With LDA (VWN), we obtain for tetragonal TiWGe4 (titanium tungsten germanide) [No. 123] a density of states within about 0.2 eV of the Fermi level of 0.355 states/eV per atom.
With DFT (PBEsol), we obtain for rock-salt ZrN [No. 225] (P = 7.5 GPa) a density of states within about 0.2 eV of the Fermi level of 0.316 states/eV per atom, a mean Fermi velocity of 10.61 10⁵ m/s, a Drude plasma energy (mean over directions) of 9.101 eV and a resistivity times mean free path, ρλ (mean over directions) of 6.462 10⁻¹⁶ Ω m². As measured, ZrN (Fm-3m) has a plasma energy of 8.08 eV (film, Drude-Lorentz fit to a published dielectric function).
Calculations on rock-salt InN with DFT (PBEsol) yield a volume of 13 Å³ per atom. In the lab, InN (P63mc) shows a volume of 15.39 Å³/atom (diffraction).
With PBE0@PBE, we obtain for wurtzite ZnS [No. 186] ((0001) in-plane biaxial strain of -0.75%) a calculated band gap of 4.2 eV. In experiments on unstrained ZnS (2H, P63mc), the band gap is 3.91 eV (2 K, gap at Gamma).